{"compound": "Nb2SrBa3O9", "space_group": "#164", "system": "(0001)-plane biaxial strain: +2.4%, cell clamped out of plane", "method": "HSE", "calculated energy gap [eV]": 4.3}
{"compound": "AlAs", "space_group": "#136", "system": "under uniaxial strain of -3.6% in the [110] direction", "method": "M11", "calculated energy gap [eV]": 5.9, "experimental value": "unstrained AlAs (zincblende, F-43m): band gap 2.15 eV (300 K, indirect)"}
{"compound": "ZnSrBaTeO6", "space_group": "#8", "method": "SG4", "calculated energy gap [eV]": 1.2}
{"compound": "monoclinic WO3", "space_group": "#14", "method": "AM05", "remark": "doubtful: the cells may differ in a second way, such as a distortion that only some of them made, so their differences needn't come from the stated change", "calculated energy gap [eV]": 1.7, "experimental value": "band gap 2.76 eV"}
{"compound": "CuH4WNS4", "space_group": "#82", "method": "DD-PBE0+SOC", "calculated energy gap [eV]": 2.7}
{"compound": "2H-AlN", "system": "under +1.5% shear between [0001] and [1-100]", "method": "PBE0", "calculated energy gap [eV]": 6.5, "experimental value": "unstrained AlN (P63mc): band gap 6.19 eV (7 K)"}
{"compound": "MgCaO2", "space_group": "#59", "system": "(001) biaxial strain, ε = +1.6%", "method": "AM05", "calculated energy gap [eV]": 3.9}
{"compound": "Cu2Si", "space_group": "#129", "system": "lattice parameters set to Ni2Si values", "method": "HSE", "calculated energy gap [eV]": 0.0}